K2TaNbO6 in No. 123; LDA; mean atomic volume: 12 Å³/atom
monoclinic Fe3Se4, no spin; PBE; mean atomic volume: 16 Å³/atom; vs expt.: Fe3Se4 (C2/m): volume 17.70 Å³/atom (diffraction)
Sr2AsF in No. 123, -2% biaxial strain in the (001) plane; SevenNet-l3i5 (machine-learned potential); mean atomic volume: 26 Å³/atom
Cs2Pb2Cl3IBr2 in No. 25; PBEsol; mean atomic volume: 39 Å³/atom
Pb3SnRu2O9 in No. 123, +3% biaxial strain in the (001) plane; PBEsol; mean atomic volume: 13 Å³/atom
InBN2 in P-6m2; LDA; mean atomic volume: 14 Å³/atom
LiBiO3 in R-3c; PBE; mean atomic volume: 12 Å³/atom
In6AlPAs6 in No. 8, -1% biaxial strain in the (010) plane; r2SCAN; mean atomic volume: 27 Å³/atom
Ni4Si3Ge in No. 6, -1.5% biaxial strain in the (001) plane; PET-OMat-S (machine-learned potential); mean atomic volume: 12 Å³/atom
B2 MgAg, at 2 GPa; EAM (force field); mean atomic volume: 19 Å³/atom; vs expt.: MgAg (Pm-3m) at ambient pressure: volume 18.00 Å³/atom (diffraction)
InGa3Se3S in No. 156; PET-OMat-S+D3(BJ) (machine-learned potential); mean atomic volume: 25 Å³/atom
TiTaRu2 in No. 123, +1% uniaxial strain along [001]; PET-OMat-S (machine-learned potential); mean atomic volume: 15 Å³/atom